First-principles data

Task: estimate the GGA-PBE result for Ag2Se (silver selenide) (Fm-3m).
Answer: lowest optical phonon at the zone centre (negative if imaginary) 38.89 cm⁻¹

Q: What does GGA-PBEsol give for ordered Ba0.5Sr0.5HfO3 (P4/mmm)?
A: The volume is 14.1 Å³/atom.

Task: estimate the r²SCAN result for PbMoO3 (Pm-3m) (external pressure of 20 GPa).
Answer: volume 11.8 Å³/atom

Q: What does GGA-PBEsol give for ordered BaHf0.5Zr0.5Te3 (P-3m1) (external pressure of 3 GPa)?
A: The density of states within about 0.2 eV of the Fermi level is 0.390 states/eV per atom.

Task: estimate the GGA-PBEsol result for ordered Cd0.5Zn0.5Mn2O4 (F222) (under biaxial strain of +1.5% in the (001) plane).
Answer: largest spin moment on one atom 3.064 μB, energy relative to the unstrained cell 2.556 meV/atom and mean in-plane stress, positive in tension 2.610 GPa

Q: What does PBE+D3(BJ) give for ordered In0.25Ga0.75Se (P3m1)?
A: The volume is 25.6 Å³/atom.

Task: estimate the SevenNet-l3i5 (machine-learned potential) result for AuPd4In3 (P-6m2) (external pressure of 5 GPa).
Answer: volume 18.3 Å³/atom

As measured, unstrained MgZn2 (P63/mmc) has a volume of 16.23 Å³/atom (diffraction).
Q: What does r²SCAN give for cubic Laves phase MgZn2 (under biaxial strain of -2% in the (001) plane)?
A: The volume is 15.6 Å³/atom.

Task: estimate the DFT-LDA result for Sc2YAlN4 (Cm) (remark: doubtful: it includes the strain energy of another functional's geometry).
Answer: formation energy -2.16 eV/atom

Q: What does PW91 give for MnNi2Si (P4_2/mmc) (remark: not the ground state; doubtful: the average over energy may be far from the value at the Fermi level itself, and can even change the other way)?
A: The density of states within about 0.4 eV of the Fermi level is 0.697 states/eV per atom.

Task: estimate the GGA-PBEsol result for LiInO2 (lithium indium oxide) (I4_1/amd) (under biaxial strain of -3.6% in the (001) plane, other dimensions fixed).
Answer: mean distance to the nearest neighbour 2.095 Å, shortest distance from O to its first shell of neighbours 2.095 Å and longest distance from O to its first shell of neighbours 2.200 Å

Experimentally, SiO2 (P3221) has a formation enthalpy of -910.6 kJ/mol, or -3.146 eV/atom (298.15 K, CODATA key value).
Task: estimate the SevenNet-0+D3(BJ) (machine-learned potential) result for alpha-quartz silica.
Answer: formation energy -2.87 eV/atom

Task: estimate the DFT-LDA result for vacancy-ordered double perovskite rubidium hexachlorotellurate (under biaxial strain of -3.6% in the (001) plane, other dimensions fixed).
Answer: hole mass (harmonic mean over directions) 1.055 m_e, energy relative to the unstrained cell 17.14 meV/atom and mean in-plane stress, positive in tension -2.554 GPa

Task: estimate the MACE-MPA-0 (machine-learned potential) result for CrGaF5 (Immm).
Answer: volume 13.6 Å³/atom

Q: What does PET-OMat-S (machine-learned potential) give for Ba2TiMnO6 (P4/mmm) (remark: not the ground state)?
A: The bulk modulus is 136 GPa.

Q: What does GGA-PBE give for SrAl2PbO6 (P4/mmm)?
A: The volume is 11.2 Å³/atom.

Task: estimate the GGA-PBEsol result for KLuS2 (potassium lutetium sulfide) (R-3m).
Answer: theoretical smallest direct gap 2.976 eV

Task: estimate the GGA-PBEsol result for Ba2HfNbO6 (P4/mmm).
Answer: volume 14.0 Å³/atom

Task: estimate the GGA-PBE result for WMo2ReS8 (P3m1).
Answer: density of states within about 0.4 eV of the Fermi level 0.256 states/eV per atom and largest spin moment on one atom 0.000 μB

Task: estimate the SevenNet-0 (machine-learned potential) result for CsTlOs4O12 (I-4m2) (remark: doubtful; without LO-TO splitting).
Answer: highest zone-center phonon 664 cm-1

Task: estimate the GGA-PBEsol result for WP (tungsten phosphide) (F-43m).
Answer: density of states within about 0.2 eV of the Fermi level 1.371 states/eV per atom, mean Fermi velocity 3.541 10⁵ m/s and energy relative to the WC type structure 1116 meV/atom

Q: What does r²SCAN give for GeZrO4 (P2_1/m) (remark: doubtful: it includes the strain energy of another functional's geometry)?
A: The formation energy is -2.71 eV/atom.

Q: What does HSEsol give for TiWO5 (I4mm) (at 20 GPa)?
A: The theoretical smallest direct gap is 2.357 eV.

Task: estimate the PET-OMAD-S (machine-learned potential) result for Bi (bismuth) (P6_3/mmc) (remark: doubtful).
Answer: energy relative to the C2/m structure 111.0 meV/atom